Computed values

[r2SCAN] ErGa₇ (Fm3̄m): volume = 18.6 Å³/atom
[r2SCAN] In₂GeAs (P4̄m2): volume = 28.7 Å³/atom
[r2SCAN] Rb₂GaAlSn₄ (Cc): volume = 30.7 Å³/atom
[r2SCAN] wurtzite-kesterite silver zinc tin sulfide: volume = 23.0 Å³/atom
[r2SCAN] KCuS₂ (Cmcm): volume = 29.2 Å³/atom
[r2SCAN] Cs5Co9CuAs10 (I-4): volume = 22.3 Å³/atom
[r2SCAN] YZn₅ (P6/mmm): volume = 16.6 Å³/atom; vs lab value: volume = 17.00 Å³/atom (diffraction)
[r2SCAN] Zr₄B₂BiS (P6̄m2): volume = 18.2 Å³/atom
[r2SCAN] lanthanum titanium oxynitride (I2₁2₁2₁): volume = 12.3 Å³/atom
[r2SCAN] LaCuZnAs₂ (P3m1): volume = 21.2 Å³/atom
[r2SCAN+rVV10] alpha-PbSnF4 (P4/nmm): volume = 15.6 Å³/atom
[vdW-DF3-opt2] BaPtAl (P6₃/mmc): volume = 26.8 Å³/atom
[r2SCAN] LiMg₅B₁₀C₂ (Amm2): volume = 9.0 Å³/atom
[r2SCAN+rVV10] K₂MoO₂F₄ (Cm): volume = 14.5 Å³/atom
[r2SCAN] Li₃BaYCd₂Sb₄ (P2₁/m): volume = 26.8 Å³/atom
[PBEsol] LiZr3TaN6 (C2): volume = 12.2 Å³/atom
[r2SCAN] Ti₂SiN (R3̄m): volume = 12.5 Å³/atom
[r2SCAN] NiHf₆N₄ (Cmcm): volume = 13.4 Å³/atom
[r2SCAN] LiNbIr8 (Cm): volume = 14.3 Å³/atom
[r2SCAN] 2H-LiTaS₂: volume = 15.7 Å³/atom
[r2SCAN] Hf₄Si₃AsTe₄ (P2₁/m): volume = 23.4 Å³/atom
[r2SCAN] Pd₂Be₃B (P6₃/mmc): volume = 9.6 Å³/atom
[r2SCAN+rVV10] InSbS4 (P2/m): volume = 23.0 Å³/atom
[r2SCANh] Cr₄Ti₅GeO₁₈ (P1): volume = 10.1 Å³/atom